When IrRhCo2 (No. 8) is calculated with PET-OMat-S (machine-learned potential) (remark: without LO-TO splitting), the highest phonon wavenumber at q = 0 (without LO–TO splitting) is 235 cm-1. We ran EAM (force field) on purple gold (AuAl2) ([001] axis strained by +1.6%, remaining dimensions unchanged) and found that its wavenumber of the lowest-lying optical phonon at the Brillouin zone centre (negative if imaginary) is 159.1 cm-1. We ran DFT (LDA) on Ta4GeC3 (P-43m) (+0.5% uniaxial strain along [001]) and found that its average volume per atom is 16 A^3/atom. We ran PBE+U on La2Ag2Zr3O10 (No. 139) and found that its computed minimum direct band gap is 2.015 eV. We ran DFT (PBEsol) on 2H-CuGaO2 (P63/mmc) (+3% biaxial strain in the (0001) plane) (remark: doubtful) and found that its hole eff. mass (directional harmonic avg.) is 3.402 m_e. When MnRuGa2 (No. 123) is calculated with DFT (PBE), the net spin moment is 0.6 μ_B/atom. When ZnCl2 (R-3m) is calculated with DFT (LDA), the average volume per atom is 20 A^3/atom. Measurements on ZnCl2 (P21/c) find a volume of 25.10 Å³/atom (diffraction). When Sn4Pb9Si3 (P3m1) is calculated with DFT (r2SCAN), the mean density of states in a window of roughly ±0.4 eV centred on E_F is 0.226 states/eV per atom. We ran DFT (r2SCAN) on NbC (No. 194) (10 GPa) (remark: doubtful: it includes the strain energy of another functional's geometry) and found that its H − H_ZB is -461.4 meV atom⁻¹. We ran DFT (r2SCAN) on SiC (No. 187) and found that its D_calc is 3.704 g/cc, its mean nearest-neighbor separation is 2.083 Å, its lattice parameter a is 2.855 Å, its c-axis length is 2.547 Å and its smallest separation between any silicon atom and another atom is 2.083 Å. As measured, SiC (hexagonal, P63mc) has a density of 3.2 g/cm³ (300 K). We ran DFT (PBE) on MgCdSTe (P3m1) (remark: without LO-TO splitting) and found that its highest phonon wavenumber at q = 0 (without LO–TO splitting) is 333 cm-1. We ran SevenNet-l3i5 (machine-learned potential) on HfV2GeO8 (No. 115) and found that its average volume per atom is 10 A^3/atom. We ran optB88-vdW on CaAgCoAs2 (I-4m2) (remark: doubtful: it includes the strain energy of another functional's geometry) and found that its ΔH_f is -0.3 eV/atom. We ran PET-OMAD-S (machine-learned potential) on ZnAl2 (No. 164) (-3% equibiaxial strain in (0001)) and found that its wavenumber of the lowest-lying optical phonon at the Brillouin zone centre (negative if imaginary) is 100.1 cm-1. When NbZr2O6 (No. 164) (+3.6% equibiaxial strain in (0001)) is calculated with PET-OMat-S (machine-learned potential), the average volume per atom is 11 A^3/atom. We ran DFT (PBE) on ZrRu2N3 (No. 139) and found that its average volume per atom is 11 A^3/atom.